Calculations on rock salt AlN with Zn on 8.33% of the cation sites and Ta on 4.17% of the cation sites (stress-free, one quasi-random Al42Zn4Ta2N48 cell) with LDA (remark: not checked against measurements) yield an a-axis lattice constant of 4.060 angstrom. Experimentally, Ca6Ag16N (Im-3m) has a = 9.784 Å (diffraction). Calculations on Ca6Ag16N [Im-3m] with r²SCAN yield a cell parameter a of 9.783 angstrom. Measurements on NbPd3 (I4/mmm) find a = 3.895, c = 7.913 Å (D022). Calculations on D022 NbPd3 [I4/mmm] with r²SCAN yield a cell parameter a of 3.901 angstrom and a length of lattice vector c of 8.026 angstrom. Calculations on Al0.75Sc0.25N:Hf with compensating cation vacancies, layered hexagonal with the layers fixed flat, cation-site fractions 6.25% Hf and 2.08% vacant (fully relaxed Al32Sc12Hf3N48 supercell, one special quasi-random structure) with LDA (remark: not checked against measurements) yield an a-axis lattice constant of 3.404 angstrom and a unit-cell dimension along the c axis of 4.246 angstrom. Calculations on Na and Ga co-doped wurtzite ZnO (4.17% and 4.17% of cation sites, respectively) (fully relaxed Zn44Na2Ga2O48 supercell, one special quasi-random structure) with r2SCAN+rVV10 (remark: not checked against measurements) yield an a-axis lattice constant of 3.236 angstrom and a unit-cell dimension along the c axis of 5.205 angstrom. Calculations on perovskite-phase SrTiO3 with La occupying 1 of the Sr sites and Al occupying 1 of the Ti sites in 4 formula units (lowest arrangement found, (001) film clamped to the lattice of SrRuO3, space group P1, pseudocubic axes a ≤ b) with LDA (remark: not checked against measurements; for one orientation of the dopants) yield an a-axis lattice constant of 3.864 angstrom, a unit cell parameter b of 3.864 angstrom, a length of lattice vector c of 3.808 angstrom, a cell volume per formula unit of 56.86 Å3, a mean octahedron–anion–octahedron bond angle of 168.9 degrees and a maximum deviation of the cell angles from 90° of 0.2 degrees. As measured, ZrGe2 (Cmcm) has a = 3.789, b = 14.975, c = 3.761 Å (diffraction, on the paper's own axes). Calculations on ZrGe2 [Cmcm] (axes c < a < b) with r²SCAN yield a cell parameter a of 3.811 angstrom, a unit-cell parameter b of 15.235 angstrom and a length of lattice vector c of 3.773 angstrom. With r2SCAN+rVV10, we obtain for Zn and Sn co-doped wurtzite GaN (8.33% and 8.33% of cation sites, respectively) (fully relaxed Ga40Zn4Sn4N48 supercell, one special quasi-random structure) (remark: not checked against measurements) an a-axis lattice constant of 3.211 angstrom and a unit-cell dimension along the c axis of 5.219 angstrom. Calculations on the Ruddlesden-Popper phase Ca3Hf2O7 ((001) film at +2% biaxial strain, space group Cmc21, the ideal Ruddlesden-Popper cell's axes a ≤ b) with LDA (remark: not checked against measurements) yield an a-axis lattice constant of 4.045 angstrom, a unit cell parameter b of 4.045 angstrom, a length of lattice vector c of 19.181 angstrom, a cell volume per formula unit of 156.91 Å3 and a mean octahedron–anion–octahedron bond angle of 147.5 degrees. Calculations on perovskite BaTiO3:Zr (1 Zr_Ti per 8 f.u.) (relaxed to zero stress, R3m symmetry, referred to the pseudocubic cell with a ≤ b ≤ c) with GGA-PBEsol (remark: not checked against measurements) yield an a-axis lattice constant of 4.018 angstrom, a unit cell parameter b of 4.018 angstrom, a length of lattice vector c of 4.018 angstrom, a cell volume per formula unit of 64.88 Å3, a mean octahedron–anion–octahedron bond angle of 172.6 degrees and a maximum deviation of the cell angles from 90° of 0.1 degrees. Calculations on wurtzite GaN alloyed with Lu at 33.3% of the cation sites ((0001)-oriented film at +3% biaxial strain, single Ga32Lu16N48 special quasirandom structure) with r2SCAN+rVV10 (remark: not checked against measurements) yield an a-axis lattice constant of 3.459 angstrom and a unit-cell dimension along the c axis of 5.090 angstrom. Calculations on the polar o-phase of Hf0.5Zr0.5O2 (Pca2_1) with Ge substituting 6.25% of the cations and 1.56% of the O sites left vacant without charge compensation (fully relaxed Hf15Zr15Ge2O63 supercell, one special quasi-random structure) with r²SCAN (remark: not checked against measurements) yield an a-axis lattice constant of 5.285 angstrom, a b-axis lattice parameter of 5.036 angstrom and a unit-cell dimension along the c axis of 5.083 angstrom. With r²SCAN, we obtain for B3-type Al0.83Sc0.17N with Lu at 12.5% cation-site occupancy (fully relaxed Al34Sc8Lu6N48 supercell, one special quasi-random structure) (remark: not checked against measurements) an a-axis lattice constant of 4.546 angstrom. As measured, ScSb (Fm-3m) has a = 5.86 Å (rock-salt). With RPBE, we obtain for B1 scandium antimonide (remark: without dispersion, so weakly bound layers or chains may lie too far apart) a cell parameter a of 5.946 angstrom. With GGA-PBEsol, we obtain for wurtzite AlN with Zn on 4.17% of the cation sites and Ta on 2.08% of the cation sites (stress-free, one quasi-random Al45Zn2TaN48 cell) (remark: not checked against measurements) an a-axis lattice constant of 3.127 angstrom and a unit-cell dimension along the c axis of 4.998 angstrom. Calculations on Zn-Ti co-doped h-BN-like AlN (12.5% Zn, 12.5% Ti of cation sites), constrained to be planar (fully relaxed Al36Zn6Ti6N48 supercell, one special quasi-random structure) with LDA (remark: not checked against measurements) yield an a-axis lattice constant of 3.311 angstrom and a unit-cell dimension along the c axis of 4.177 angstrom. Calculations on wurtzite Ga0.75Sc0.25N alloyed with Y at 12.5% of the cation sites (fully relaxed Ga30Sc12Y6N48 supercell, one special quasi-random structure) with r²SCAN (remark: not checked against measurements) yield an a-axis lattice constant of 3.368 angstrom and a unit-cell dimension along the c axis of 5.207 angstrom. With r2SCAN+rVV10, we obtain for Sn-substituted Pca2₁ Hf0.5Zr0.5O2, 6.25% of cation sites ((001)-oriented film at +2% biaxial strain, single Hf15Zr15Sn2O64 special quasirandom structure) (remark: not checked against measurements) an a-axis lattice constant of 5.360 angstrom, a b-axis lattice parameter of 5.137 angstrom and a unit-cell dimension along the c axis of 5.016 angstrom. With GGA-PBEsol, we obtain for perovskite SrTiO3:Ba (3 Ba_Sr per 4 f.u.) (lowest arrangement found, (110) film at +2% biaxial strain, space group Pm, pseudocubic axes a ≤ b) (remark: not checked against measurements; for one orientation of the dopants) an a-axis lattice constant of 3.987 angstrom, a unit cell parameter b of 3.987 angstrom, a length of lattice vector c of 4.045 angstrom, a cell volume per formula unit of 64.26 Å3, a mean octahedron–anion–octahedron bond angle of 170.9 degrees and a maximum deviation of the cell angles from 90° of 1.7 degrees. Calculations on SrTiO3 (perovskite, 4 f.u.) with Na-for-Sr substitution (×2) and O vacancy (×1) (most stable configuration found, fully relaxed, monoclinic Cm, pseudocubic a ≤ b ≤ c) with LDA (remark: not checked against measurements) yield an a-axis lattice constant of 3.709 angstrom, a unit cell parameter b of 3.860 angstrom, a length of lattice vector c of 3.967 angstrom, a cell volume per formula unit of 56.71 Å3, a mean octahedron–anion–octahedron bond angle of 156.0 degrees and a maximum deviation of the cell angles from 90° of 2.9 degrees. Calculations on planar-constrained hexagonal h-Al0.75Sc0.25N with 8.33% of the cations replaced by B (in-plane cell vectors of the wurtzite phase's (0001) plane scaled by -2% biaxial strain, one special quasi-random Al32Sc12B4N48 cell) with r²SCAN (remark: not checked against measurements) yield an a-axis lattice constant of 3.146 angstrom and a unit-cell dimension along the c axis of 4.721 angstrom. Calculations on layered hexagonal (held flat) Al0.67Sc0.33N with Ca on 2.08% of the cation sites and O on 2.08% of the anion sites (stress-free, one quasi-random Al31Sc16CaN47O cell) with LDA (remark: not checked against measurements) yield an a-axis lattice constant of 3.419 angstrom and a unit-cell dimension along the c axis of 4.244 angstrom. With LDA, we obtain for wurtzite AlN alloyed with Ti at 8.33% of the metal sites and C at 8.33% of the non-metal sites (fully relaxed Al44Ti4C4N44 supercell, one special quasi-random structure) (remark: not checked against measurements) an a-axis lattice constant of 3.122 angstrom and a unit-cell dimension along the c axis of 4.939 angstrom. Calculations on the 16-formula-unit anatase TiO2 cell containing 1 substitutional Al_Ti and 1 interstitial H_i (most stable configuration found, fully relaxed cell, P1 symmetry, ideal anatase axes with a ≤ b) with LDA (remark: not checked against measurements) yield an a-axis lattice constant of 3.737 angstrom, a unit cell parameter b of 3.742 angstrom, a length of lattice vector c of 9.438 angstrom, a cell volume per formula unit of 33.00 Å3 and a maximum deviation of the cell angles from 90° of 0.1 degrees.